| Crystal | Symmetry | System | Theory | Cell volume per atom [A^3/atom] | measured |
|---|---|---|---|---|---|
| Si3CSn2 | P3m1, trigonal | ε_biax = +3% in the (0001) plane | PBEsol | 21.6 | - |
| CuGe2SnO5 | P3m1, trigonal | uniaxially strained by +0.75% along [1-100] | rev-vdW-DF2 | 14.8 | - |
| CoRh | R-3m, rhombohedral | uniaxially strained by +0.8% along [0001] | PBEsol | 12.3 | - |
| BiCo3InS2 | R-3m, rhombohedral | - | MACE-MPA-0 (machine-learned potential) | 16.6 | - |
| MoNaS3 | Pm-3m, cubic | - | LDA | 20.2 | - |
| Sn2ZnCdO6 | R3, rhombohedral | ε_biax = -1.5% in the (10-10) plane | LDA | 11.6 | - |
| TiTa3Si4 | Pm-3m, cubic | - | PET-OMat-S (machine-learned potential) | 17.0 | - |
| Si2CGe | P3m1, trigonal | ε_biax = -0.5% in the (0001) plane | PBEsol | 14.8 | - |
| K2WCl6 | Fm-3m | - | PET-OMAD-S (machine-learned potential) | 25.1 | - |
| AlScLa2O6 | I4/m, tetragonal | - | SevenNet-l3i5 (machine-learned potential) | 12.3 | - |
| Zr3SiO8 | P2/m | - | PET-OMat-S+D3(BJ) (machine-learned potential) | 11.6 | - |
| Zr3Ge3N8 | C2 | -1% biaxial strain in the (100) plane | PBEsol | 12.5 | - |
| NiMn2 | P4/nmm, tetragonal | - | MACE-MPA-0 (machine-learned potential) | 11.3 | - |
| HgCd3Te4 | Cm, monoclinic | ε_biax = +1% in the (100) plane | MACE-MPA-0 (machine-learned potential) | 37.3 | - |
| tetrairon nitride (Fe4N) | Pm-3m, cubic | ferromagnetically ordered | PBEsol | 10.1 | Fe4N (P-43m): volume = 10.89 Å³/atom (diffraction) |
| TiLaNO2 | I212121, orthorhombic | - | PBEsol | 12.1 | - |
| cubic tin telluride | - | ε_biax = -1% in the (001) plane | PBEsol | 30.5 | unstrained SnTe (Fm-3m): volume = 31.45 Å³/atom (diffraction) |
| Al2GaScN4 | Cm, monoclinic | at 7.5 gigapascals | SevenNet-l3i5 (machine-learned potential) | 11.4 | - |
| TaVCSi | R3m, rhombohedral | ε_biax = -1.2% in the (0001) plane | MACE-MPA-0 (machine-learned potential) | 12.9 | - |
| FeVP2S6 | C2, monoclinic | ε_biax = -1% in the (001) plane | rVV10 | 19.2 | - |
| Al2GaN3 | P3m1, trigonal | - | MACE-MPA-0 (machine-learned potential) | 11.0 | - |
| Al2PAs | R3m, rhombohedral | ε_biax = +2.4% in the (0001) plane | GFN1-xTB (tight binding) | 22.2 | - |
| Sn2SSe | P4/mmm, tetragonal | - | SevenNet-0 (machine-learned potential) | 26.4 | - |
| BiSbTe3 | R3m | - | PBE+D3(BJ) | 32.5 | - |